DFT-PBEsol run on HfO₂ (space group No. 29), sheared by +4.5% between the [100] and [010] axes finished: mean NN distance = 2.055 Å, shortest center-to-vertex distance in the O coordination polyhedron = 2.017 Å, longest O–neighbour distance in the first coordination sphere = 2.262 Å
PBE+D3 run on LiAuO (space group No. 139) finished: stiffness matrix element C13 = 44.89 GPa, stiffness matrix element C33 = 117.2 GPa, stiffness matrix element C44 = 11.03 GPa, Hill-averaged Poisson ratio = 0.363, polycrystalline longitudinal sound velocity = 3.514 km s⁻¹, polycrystalline transverse sound velocity = 1.628 km s⁻¹
GW (G0W0@PBEsol) run on InGaAl₂Se₆ (space group No. 146), uniaxial strain ∥ [11-20]: +2% (remark: doubtful: the step to a band edge, which was taken from another method's bands, may not hold here) finished: calculated band gap = 0.74 eV
DFT-PBE run on CaGa₄O₇ (space group No. 15) finished: unit-cell edge length a = 13.29 Å, b lattice parameter = 9.233 Å, unit-cell parameter c = 5.688 Å, calculated density = 4.237 g/cm³, mean NN distance = 1.891 Å, β (conventional cell) = 104.5 deg
DFT (LDA) run on Na₅LiS₆ (space group No. 38) finished: calculated band gap = 0.57 eV
DFT-PBE run on FeNiTe2 (space group P-3m1), -1.5% biaxial strain in the (10-10) plane finished: DOS within ~0.2 eV of EF = 0.916 states/eV per atom, mean magnitude of the group velocity on the Fermi surface = 3.124 10⁵ m/s
DFT-PBEsol run on PdNiGe₂ (space group No. 11) finished: calculated density = 8.881 g/cm³, mean NN distance = 2.387 Å, unit-cell edge length a = 5.522 Å, b lattice parameter = 3.507 Å, unit-cell parameter c = 5.993 Å, β (conventional cell) = 90.27 deg
DFT-PBE run on L10 NiCu finished: unit-cell edge length a = 2.506 Å, unit-cell parameter c = 3.610 Å, calculated density = 8.951 g/cm³, mean NN distance = 2.506 Å
DFT-r2SCAN run on Co (space group Fm-3m) finished: total magnetic moment per atom = 1.85 Bohr magnetons per atom; vs experiment: saturation moment per atom 1.751 μB (β)
r²SCAN+D3(BJ)+SOC run on ordered Hf₀.₅Zr₀.₅S₂ (space group No. 115) (remark: without LO-TO splitting) finished: top zone-centre optical mode = 392 cm^-1
GW (G0W0@PBE) run on MgTiO3 (space group P4mm), at 10 GPa finished: calculated band gap = 3.97 eV; vs experiment: MgTiO3 (R-3) at ambient pressure: band gap 3.7 eV (298 K)
DFT-PBE run on TaCr2MoCN3 (space group P3m1) finished: calculated density = 9.600 g/cm³, mean NN distance = 2.084 Å, unit-cell edge length a = 2.809 Å, unit-cell parameter c = 11.01 Å, average nearest-neighbor distance at the 6-coordinate Cr site = 2.049 Å
DFT-r2SCAN run on Pb₂TiSnO₆ (space group No. 123) finished: calculated density = 8.697 g/cm³, mean NN distance = 2.140 Å, unit-cell edge length a = 4.021 Å, unit-cell parameter c = 7.994 Å, average nearest-neighbor distance at the 12-coordinate Pb site = 2.838 Å
GLLB-SC run on SrH2 (space group Pnma), on the lattice of CaH2 finished: calculated minimum vertical band gap = 6.439 eV
DFT-PBEsol run on In₅Ga₃P₃Sb₅ (space group No. 6) finished: E_form = -0.09 eV per atom
SCAN run on Se3Cl2 (space group P21/c) (remark: doubtful) finished: hole effective mass mh* harmonically averaged over directions = 1.319 m₀
PET-OMat-S (machine-learned potential) run on NiCr₂S₄ (space group No. 227) finished: E_form = -0.64 eV per atom
DFT-PBE run on Mg₂SnSiO₆ (space group No. 146), +3% equibiaxial strain in (0001), other strain components zero finished: εs = 13.3
PBE0 run on Cd4SSe2Te (space group P3m1) finished: calculated band gap = 1.53 eV
PET-MAD-S 1.6 (machine-learned potential) run on AuTe₂I (space group No. 51), uniaxial strain ∥ [001]: +0.5% finished: mean atomic volume = 31.9 Å³ per atom; vs experiment: unstrained AuTe2I (Pmma): volume 30.24 Å³/atom (diffraction)
DFT (LDA) run on Mo₄S₃Se₄Te (space group No. 6), uniaxial strain ∥ [010]: +0.5% finished: calculated band gap = 0.48 eV
DFT-PBEsol run on YSc₃Ga₂N₆ (space group No. 156) (remark: doubtful: the gap is so narrow that the bands may be inverted) finished: average electron effective mass = 0.26 m₀
LAK run on Ta2Nb2CN3 (space group I4/mmm), at 5 GPa finished: calculated band gap = 0.00 eV
PET-MAD-S 1.6 (machine-learned potential) run on TiS₂, freestanding sheet finished: average in-plane Young's modulus of the sheet = 70.63 N/m
DFT-PBEsol run on β-Zn2V2O7 (space group C2/m), +1% biaxial strain in the (010) plane finished: E_strain = 0.831 meV atom⁻¹, average in-plane normal stress (+ tensile, − compressive) = 1.400 GPa
DFT-r2SCAN run on C15 ThIr₂ finished: DOS within ~0.2 eV of EF = 0.929 states/eV per atom
SevenNet-l3i5 (machine-learned potential) run on Cd2Zn2SSe3 (space group Pm) (remark: without LO-TO splitting) finished: top zone-centre optical mode = 270 cm^-1
DFT-PBEsol run on Mo₃Cr₃Pb₂ (space group No. 155) finished: calculated density = 11.48 g/cm³, mean NN distance = 2.557 Å, unit-cell edge length a = 7.149 Å, unit-cell parameter c = 8.413 Å, average nearest-neighbor distance at the 12-coordinate Pb site = 2.805 Å
PET-OMat-S (machine-learned potential) run on HfSe₂, freestanding sheet finished: lowest optical phonon frequency at Γ (imaginary shown as negative) = 75.53 cm^-1
DFT-PBEsol run on A-type Gd₂O₃ finished: mean atomic volume = 13.9 Å³ per atom; vs experiment: Gd2O3 (Ia-3): volume 15.70 Å³/atom (diffraction)
HSE06@PBE run on WMoS₂Se₂ (space group No. 6), -4.5% equibiaxial strain in (001), other strain components zero finished: calculated band gap = 1.20 eV; vs experiment: WMoS2Se2 (alloy, P63/mmc): optical gap 1.74 eV (nanostructure, UV-Vis absorbance)
HSEsol run on luzonite-type In₀.₂₅Ga₀.₇₅P finished: calculated minimum vertical band gap = 2.018 eV